{"compound": "ScTaO4", "space_group": "P21/c", "method": "GGA-PBEsol", "volume per atom [Å3/atom]": 12}
{"compound": "cubic ZrOSe", "space_group": "P213, cubic", "method": "SevenNet-l3i5 (machine-learned potential)", "remark": "without LO-TO splitting", "highest optical phonon frequency at Γ [cm-1]": 526}
{"compound": "orthorhombic Nb3TaO8", "space_group": "Cmmm, orthorhombic", "method": "GGA-PBEsol", "DOS near E_F (about ±0.4 eV) [states/eV per atom]": 0.474}
{"compound": "orthorhombic Ru3Ir", "space_group": "Pmm2, orthorhombic", "method": "r2SCAN+rVV10", "volume per atom [Å3/atom]": 14}
{"compound": "orthorhombic CaMgF4", "space_group": "Cmcm, orthorhombic", "method": "PBE0@PBE", "calculated E_g^dir [eV]": 8.777}
{"compound": "Ga4P3Sb", "space_group": "Amm2", "system": "+1.5% uniaxial strain along [100]", "method": "GGA-PBEsol", "strain energy E_s [meV atom⁻¹]": 1.707, "σ_uniaxial (tensile > 0) [GPa]": 1.657}
{"compound": "S", "space_group": "P3121", "method": "PET-OMAD-S+D3(BJ) (machine-learned potential)", "remark": "doubtful: it relaxed to a cell whose proportions differ from the given one's by over 8%; without LO-TO splitting", "highest optical phonon frequency at Γ [cm-1]": 427, "experiment": "S (orthorhombic (rhombic), Fddd): highest zone-centre phonon 477 cm⁻¹ (100 K, Raman-active Ag internal mode, Raman scattering)"}
{"compound": "tetragonal InGaN2", "space_group": "P-4m2, tetragonal", "system": "under +5.4% shear between [110] and [001]", "method": "GGA-PBE", "remark": "without LO-TO splitting", "highest optical phonon frequency at Γ [cm-1]": 592}
{"compound": "HfSe2", "system": "sheet, -0.5% biaxial strain in its plane", "method": "GGA-PBE", "strain energy E_s [meV atom⁻¹]": 0.695, "average in-plane stress σ_2D (+ tensile, − compressive) [N/m]": -0.577}
{"compound": "wurtzite GaN", "space_group": "P63mc, hexagonal", "system": "biaxially strained by +1% in the (0001) plane", "method": "PET-OMat-S (machine-learned potential)", "strain energy E_s [meV atom⁻¹]": 3.017, "mean in-plane normal stress in the tension-positive convention [GPa]": 4.039}
{"compound": "rhombohedral Ge3SiO8", "space_group": "R-3, rhombohedral", "system": "biaxially strained by -2.4% in the (0001) plane", "method": "SevenNet-l3i5 (machine-learned potential)", "volume per atom [Å3/atom]": 8}
{"compound": "orthorhombic WGeSi", "space_group": "Cmcm, orthorhombic", "system": "biaxially strained by +2% in the (010) plane", "method": "GGA-PBEsol", "remark": "doubtful", "DOS near E_F (about ±0.2 eV) [states/eV per atom]": 0.142}
{"compound": "RuCoNiSi6", "space_group": "P3m1", "method": "GGA-PBE", "DOS near E_F (about ±0.2 eV) [states/eV per atom]": 0.368}
{"compound": "fluorite CdF2", "space_group": "Fm-3m, cubic", "system": "external pressure of 8 GPa", "method": "GGA-PBEsol", "directional harmonic mean hole mass ⟨1/m_h*⟩⁻¹ [m₀]": 2.820}
{"compound": "cubic K3CoF6", "space_group": "Fm-3m, cubic", "system": "biaxially strained by +3% in the (001) plane", "method": "GGA-PBEsol", "magnetic moment per atom [μB per atom]": 0.4}
{"compound": "rhombohedral Ga3AlO6", "space_group": "R3, rhombohedral", "system": "under uniaxial strain of +1.5% in the [0001] direction", "method": "GGA-PBEsol", "static dielectric constant ε_0": 14}
{"compound": "ScGaAl2O6", "space_group": "R3", "system": "+4.5% biaxial strain in the (0001) plane", "method": "r2SCAN meta-GGA", "calculated E_g [eV]": 3.9}
{"compound": "monoclinic Ba2MnFeF8", "space_group": "P21/m, monoclinic", "method": "PBE+U", "unit-cell parameter a [Å]": 8.105, "unit-cell parameter b [Å]": 5.834, "c lattice constant [Å]": 8.710, "conventional unit-cell parameter β [°]": 105.5}
{"compound": "orthorhombic CdZn3Se4", "space_group": "Amm2, orthorhombic", "method": "HSE06@PBE", "calculated E_g^dir [eV]": 1.758, "experiment": "CdZn3Se4 (alloy, F-43m): band gap 2.46 eV (film, 15 K, photoluminescence)"}
{"compound": "cubic CuBr", "space_group": "Fm-3m, cubic", "method": "revPBE+D3(BJ)", "volume per atom [Å3/atom]": 18, "experiment": "CuBr (F-43m): volume 23.09 Å³/atom (diffraction)"}
{"compound": "ZnCd3Se4", "space_group": "I-42m", "system": "-1.6% uniaxial strain along [110]", "method": "PBE+D3(BJ)", "remark": "without LO-TO splitting", "highest optical phonon frequency at Γ [cm-1]": 197}
{"compound": "orthorhombic K2PbO2", "space_group": "Immm, orthorhombic", "method": "GGA-PBEsol", "volume per atom [Å3/atom]": 22}
{"compound": "trigonal PbCdTe2", "space_group": "P3m1, trigonal", "system": "external pressure of 0.5 GPa", "method": "DFT-LDA", "volume per atom [Å3/atom]": 37}
{"compound": "monoclinic MgPbGe2N4", "space_group": "Cm, monoclinic", "system": "external pressure of 8 GPa", "method": "GGA-PBE", "volume per atom [Å3/atom]": 13}